NaRh2O4 (Pnma): calculated and measured properties

Volume
- calculated, DFT-r2SCAN: 10.47 Å³/atom
- calculated, DFT-PBEsol: 10.38 Å³/atom
- expt.: 10.51 Å³/atom (diffraction)